Calculated properties

DFT-HSE06 run on Mg4NbO5 in I4/m finished: density of states N(E) averaged over approximately EF ± 0.2 eV = 0.191 states/eV per atom
WC run on MnBaGe in P4/nmm, -3% isotropic strain within the (100) plane finished: density of states N(E) averaged over approximately EF ± 0.2 eV = 1.018 states/eV per atom, spin polarization P close to the Fermi level = -36.92 %, highest spin moment of any atom = 3.370 Bohr magnetons [expt.: unstrained MnBaGe (P4/nmm): ordered moment = 3.7 μB (powder, for Mn, neutron diffraction)]
DFT-HSE06 run on WMoPt2 in P4/mmm finished: density of states N(E) averaged over approximately EF ± 0.2 eV = 0.553 states/eV per atom, mean Fermi speed = 5.423 10⁵ m/s, VRH shear modulus G = 165.3 GPa, modulus of elasticity (Hill average) = 422.5 GPa, C11 = 703.4 GPa, C12 = 58.28 GPa
optB88-vdW run on Co2Cd2Ge in P-3m1 finished: density of states N(E) averaged over approximately EF ± 0.2 eV = 0.808 states/eV per atom
DFT-r2SCAN run on RuNb5 in P4/mmm, uniaxial strain ε = -0.8% along [100] finished: density of states N(E) averaged over approximately EF ± 0.2 eV = 0.757 states/eV per atom, elastic strain energy = 0.550 meV atom⁻¹, uniaxial tensile stress (negative in compression) = -1.401 GPa
optB88-vdW run on NiIrMnV in Pmmm, uniaxial strain ε = -2% along [100] (remark: doubtful) finished: density of states N(E) averaged over approximately EF ± 0.2 eV = 0.928 states/eV per atom, mean Fermi speed = 3.037 10⁵ m/s, spin polarization P close to the Fermi level = 0.64 %, highest spin moment of any atom = 2.315 Bohr magnetons
DFT-PBEsol run on NiCoRh2 in C2/m finished: density of states N(E) averaged over approximately EF ± 0.2 eV = 1.424 states/eV per atom, mean Fermi speed = 3.279 10⁵ m/s, spin polarization P close to the Fermi level = -13.83 %, VRH shear modulus G = 132.2 GPa, modulus of elasticity (Hill average) = 336.3 GPa, highest spin moment of any atom = 1.825 Bohr magnetons
HSEsol run on PdCu2In in P4/mmm finished: density of states N(E) averaged over approximately EF ± 0.2 eV = 0.303 states/eV per atom, mean Fermi speed = 9.358 10⁵ m/s
r2SCAN+D3(BJ) run on TiHf2Te6 in P-3m1, -1% isotropic strain within the (0001) plane finished: density of states N(E) averaged over approximately EF ± 0.2 eV = 0.305 states/eV per atom, elastic strain energy = 1.983 meV atom⁻¹, mean in-plane stress σ∥ (positive = tensile) = -1.065 GPa
GAM run on Sb3Se2 in R-3m, -1.2% isotropic strain within the (0001) plane finished: density of states N(E) averaged over approximately EF ± 0.2 eV = 0.787 states/eV per atom, elastic strain energy = 1.268 meV atom⁻¹, mean in-plane stress σ∥ (positive = tensile) = -0.563 GPa
DFT-HSE06 run on Sc4S in R-3m, at 1 gigapascals finished: density of states N(E) averaged over approximately EF ± 0.2 eV = 0.947 states/eV per atom
DFT-HSE06 run on Cu8RhNi in P2/m finished: density of states N(E) averaged over approximately EF ± 0.2 eV = 0.317 states/eV per atom
HLE17 run on WTaS2Se2 in P3m1, +3% isotropic strain within the (0001) plane finished: density of states N(E) averaged over approximately EF ± 0.2 eV = 0.534 states/eV per atom
HSE12s run on ordered Ge0.5SiSn0.5C in P3m1, sheared by +5.4% between the [1-100] and [11-20] axes finished: density of states N(E) averaged over approximately EF ± 0.2 eV = 0.098 states/eV per atom
DFT-PBEsol run on ordered PtS0.5Se0.5Te in R3m finished: density of states N(E) averaged over approximately EF ± 0.2 eV = 0.660 states/eV per atom
DFT-HSE06 run on Mo3Ti5 in Pmm2 finished: density of states N(E) averaged over approximately EF ± 0.2 eV = 0.927 states/eV per atom